A nanosheet of 3R-tungsten disulfide (space group R3m) (2 layers thick) was studied in SCAN (remark: doubtful), where its CBM depth below vacuum equals 3.96 eV.

anti-NiAs-type niobium nitride (101̄0) (thickness t = 5.0 Å) was studied in WC, where its D(E) averaged from about 0.2 eV below to about 0.2 eV above E_F equals 0.603 states/eV per atom.

The (001) surface of magnesium metasilicate (MgSiO₃) (space group C2/m) (thickness t = 5.5 Å) was studied in LDA, where its ionization potential (IP) equals 6.70 eV.

Within PBE, Y₂InAlO₆ (space group R3) is found to have an E_f of -2.83 eV atom⁻¹.

In₂GaP₂Sb (112̄0) (space group P3m1) (thickness t = 8.5 Å) was studied in r2SCAN, where its CBM depth below vacuum equals 3.89 eV.

Within r2SCAN, Si-site In (InSi) in Mg₂GeSiO₆ (space group R3) (on 1 of 4 sublattice sites) is found to have a M_tot per cell of 1 Bohr magnetons and a maximum site-projected spin moment of 0.086 Bohr magnetons.

When undoped SiSe2 (phase not stated) is measured, the band gap is 2.4 eV. Within PBEsol, Cl substituting for Se in SiSe2 (space group Ibam) (4.17% Cl) (remark: doubtful: the cell may not be fully relaxed) is found to have a theoretical largest gap near E_F of 1.166 eV and a theoretical energy gap between occupied and unoccupied states of 0.000 eV.

Within MACE-MPA-0 (machine-learned potential), Li2ScBiS4 (space group C2/m) is found to have an atomic volume of 20.0 Å3/atom.

Experimentally, Al2O3 (C2/m) has a volume of 9.37 Å³/atom (diffraction). Within MACE-MPA-0+D3(BJ) (machine-learned potential), theta-alumina is found to have an atomic volume of 9.5 Å3/atom.

GeSiCSn (112̄0) (space group P3m1) (thickness t = 3.7 Å) was studied in PBE, where its CBM depth below vacuum equals 3.98 eV.

Pt₃SSe₃Te₂ (space group P3m1) was studied in LDA, where its D(E) averaged from about 0.4 eV below to about 0.4 eV above E_F equals 0.324 states/eV per atom.

Within PBEsol, a neutral Ar interstitial in KBiS2 (space group R-3m) (28-atom cell, from the pure elements) is found to have a formation energy E_f of 2.21 eV.

A neutral vacancy on the Pd sublattice (VPd) (next to 3 Ag, 3 Pd and 5 Sn) in Pd₂AgSn₂ (space group P3m1) (30-atom supercell) was studied in rev-vdW-DF2, where its D(E) averaged from about 0.4 eV below to about 0.4 eV above E_F equals 0.340 states/eV per atom.

RuNi (112̄0) (space group R3̄m) (thickness t = 7.9 Å) was studied in PBE, where its surface energy σ equals 2.50 J/m².

Within rVV10, Br substituting for S in alpha-SnS (space group Pnma) (under +2.4% of biaxial strain in the (100) plane, 1 in 16) is found to have a cell parameter a of 11.42 Å, a lattice constant b of 4.162 Å, a length of lattice vector c of 4.541 Å, a mean dopant–neighbour distance over the 3 closest atoms of 3.080 Å and an atomic volume change ΔΩ/Ω_0 of 0.751 %.

Within PBE+D3, S-site Cl (ClS) in antimony sulfobromide (SbSBr) (space group Pnma) (on 1 of 8 sublattice sites) (remark: doubtful: it includes the strain energy of another functional's geometry) is found to have a substitution energy of 0.45 eV.

Within PBE, a neutral vacancy on the Ta sublattice (VTa) in TaWN₂ (space group Imm2) (supercell size: 32 atoms, reference: pure elements) is found to have a formation energy E_f of 0.29 eV.

Within HSE06@PBE, the (100) surface of InAlN2 (space group Pna21) (8.6 Å film) is found to have a CBM depth below vacuum of 4.03 eV.

Within LDA, a nanosheet of antimony telluride (Sb₂Te₃) (space group R3̄m) (2 layers thick) is found to have a CBM depth below vacuum of 4.56 eV.

Neutral Si on the Pd site (SiPd) (4-fold site) in palladium silicide (Pd₂Si) (space group P31m) (Pd-rich limit, 27-atom supercell) was studied in LDA, where its formation energy E_f equals 4.92 eV.

Within HSEsol, the (100) surface of InGaS2 (space group Pmn21) (3.8 Å film) is found to have a CBM depth below vacuum of 4.31 eV.

Li-site Cd (CdLi) in Li₂AgP (space group P6₃/mmc) (x_Cd = 25%) was studied in r2SCAN, where its cell parameter a equals 4.359 Å, its length of lattice vector c equals 7.968 Å and its mean dopant–neighbour distance over the 11 closest atoms equals 2.919 Å.

Within PET-OMat-S (machine-learned potential), ordered Zn₀.₅Cd₀.₅Se (112̄0) (space group R3m) (thickness t = 4.1 Å) is found to have a surface energy σ of 0.20 J/m².

Within LDA, InGa₄AlP₆ (space group P3m1) is found to have a theoretical largest gap near E_F of 0.912 eV and a theoretical energy gap between occupied and unoccupied states of 0.912 eV.